Computed values

r2SCAN+D3(BJ) run on triclinic C14H14Cl2N2OHg (P-1, No. 2) finished: ΔH_f = -0.18 eV per atom
vdW-DF-cx run on orthorhombic Ba3GeAlSn2 (Imm2, No. 44) (remark: doubtful: it includes the strain energy of another functional's geometry) finished: ΔH_f = -0.64 eV per atom
MS1 run on InAl4AsPSb3 (P1), P1 order with 80% unlike pairs finished: electron effective mass = 0.31 m₀
PBE0 run on trigonal Cd5ZnSSe5 (P3m1, No. 156) finished: strong-absorption onset (α = 10 μm⁻¹) = 3.572 eV, reflectance at 589 nm = 18.23 %, refractive index at a wavelength of 589 nm = 2.490, Im(ñ) at 589 nm = 0.002, refractive index at a wavelength of 193 nm = 2.438, Im(ñ) at 193 nm = 1.630
CHGNet 0.3.0 (machine-learned potential) run on tetragonal MgPb3S2SeTe (I4mm, No. 107), uniaxially strained by +0.8% along [110] finished: volume = 28.9 Å³ per atom
HSE06 run on monoclinic MgSn2Cl6 (C2/m, No. 12) finished: calculated direct band gap = 4.266 eV, orientationally averaged effective hole mass (harmonic average) = 1.937 m₀
PBEsol run on tetragonal Cu2InBTe4 (I-4, No. 82) finished: ΔH_f = 0.00 eV per atom
TM run on tetragonal Ag3Sn2Sb (P4/mmm, No. 123) finished: D(E) averaged from about 0.2 eV below to about 0.2 eV above E_F = 0.382 states/eV per atom
PBEsol run on tetragonal Mn5Fe2Co3 (P4/mmm, No. 123) finished: ΔH_f = 0.05 eV per atom
r2SCAN+D3(BJ) run on triclinic C2H8ClN5O (P-1, No. 2), uniaxially strained by -4.5% along [001] finished: longest N–X distance (X = first-shell neighbor) = 1.389 angstrom, strain averaged over the two transverse directions = 2.654 %
optPBE-vdW run on cubic Yb2FeH6 (Fm-3m, No. 225) (remark: 4f levels left out) finished: median optical transition energy = 7.127 eV
r2SCAN run on orthorhombic Mg2BeS2Te (Cmc21, No. 36) (remark: doubtful) finished: electron effective mass = 0.45 m₀
HSE06 run on TaPt6Ga (P4/mmm) finished: D(E) averaged from about 0.2 eV below to about 0.2 eV above E_F = 0.121 states/eV per atom, shear modulus (VRH average) = 101.6 GPa, Hill-averaged Young's modulus = 269.1 GPa, elastic tensor component C11 = 365.7 GPa, elastic tensor component C12 = 206.0 GPa, elastic tensor component C13 = 201.4 GPa
HSE06 run on La2CrAlO6 (P4/mmm), on the lattice of Ac2CrAlO6 finished: incompressibility = 166 GPa
PBEsol run on tetragonal InGeTe2 (P4/mmm, No. 123) finished: D(E) averaged from about 0.2 eV below to about 0.2 eV above E_F = 0.498 states/eV per atom, mean Fermi velocity ⟨v_F⟩ = 5.650 10⁵ m/s
HSE06 run on ε-In2S3 finished: electron effective mass = 0.11 m₀
TPSS run on orthorhombic SrTaNO2 (Pmc21, No. 26), uniaxially strained by +2% along [010] finished: calculated direct band gap = 1.180 eV; vs experiment: unstrained SrTaNO2 (tetragonal perovskite, I4/mcm): band gap 2.1 eV (powder, diffuse reflectance)
revTPSS run on trigonal VWCN (P3m1, No. 156), constrained to the NbWCN lattice finished: D(E) averaged from about 0.2 eV below to about 0.2 eV above E_F = 0.652 states/eV per atom
r2SCAN run on rhombohedral ordered ZnS0.6Se0.4 (R3m, No. 160), uniaxially strained by -2.25% along [0001] finished: length of lattice vector a = 3.906 angstrom, c-axis length = 46.65 angstrom, density = 4.695 g/cm3, ⟨d_NN⟩ = 2.348 angstrom, shortest Se–neighbor distance in the first coordination shell = 2.407 angstrom, longest Se–X distance (X = first-shell neighbor) = 2.434 angstrom
PET-MAD-S 1.6 (machine-learned potential) run on RhSb2 (P21/c), -1.2% uniaxial strain along [100] finished: volume = 22.1 Å³ per atom; vs experiment: unstrained RhSb2 (P21/c): volume 21.58 Å³/atom (diffraction)
PBEsol run on orthorhombic AgTlMnTe2 (F222, No. 22), pressurized to 2 GPa finished: total magnetic moment per atom = 0.00 Bohr magnetons per atom
r2SCAN run on orthorhombic CaCePd2As2 (Pmma, No. 51) finished: total magnetic moment per atom = 0.11 Bohr magnetons per atom
r2SCAN run on trigonal PtCu2Al3 (P-3m1, No. 164) finished: volume = 13.4 Å³ per atom
MACE-MPA-0 (machine-learned potential) run on Ti7AlN2 (Fm-3m) finished: shear modulus (VRH average) = 81.21 GPa, Hill-averaged Young's modulus = 206.5 GPa, elastic tensor component C11 = 238.6 GPa, elastic tensor component C12 = 106.7 GPa, elastic tensor component C44 = 93.34 GPa, Poisson's ratio from the Hill-averaged bulk and shear moduli = 0.272